First-principles data

Mg4CuSe5 [I4/mmm] by PBEsol → V/N 19.4 Å³ per atom
In6Ga2Se5S3 [Pm], -0.8% (001) biaxial strain by PBE+D3(BJ) → V/N 26.8 Å³ per atom
In3GaNSb3 [Amm2] by r2SCAN → V/N 27.9 Å³ per atom
Co2Pd3Si10 [I4/mmm] by r2SCAN → V/N 14.4 Å³ per atom
zinc-blende CdS [F-43m] by PET-OMat-S+D3(BJ) (machine-learned potential) → V/N 25.2 Å³ per atom; vs lab value: volume 24.81 Å³/atom (diffraction)
Zr4WC5 [R-3m], +1.5% axial strain in the [0001] direction by PBEsol → V/N 12.2 Å³ per atom
GeSiCSn [R3m], +2% axial strain in the [0001] direction by MACE-MPA-0 (machine-learned potential) → V/N 19.1 Å³ per atom
RbCuCrN2 [P-4m2] by PET-OMat-S (machine-learned potential) → V/N 16.3 Å³ per atom
RuCoNiSi6 [P3m1], at 20 GPa by SevenNet-0 (machine-learned potential) (remark: doubtful: it relaxed to a cell whose proportions differ from the given one's by over 8%) → V/N 12.5 Å³ per atom
19H-SiC [P3m1] by PET-OMat-S (machine-learned potential) → V/N 10.5 Å³ per atom; vs lab value: volume 10.34 Å³/atom (diffraction)
Sn2Si [Imma], +0.5% axial strain in the [010] direction by PET-MAD-S 1.6 (machine-learned potential) → V/N 29.8 Å³ per atom
PdNi3Ge2Si2 [Pm] by PBEsol → V/N 13.2 Å³ per atom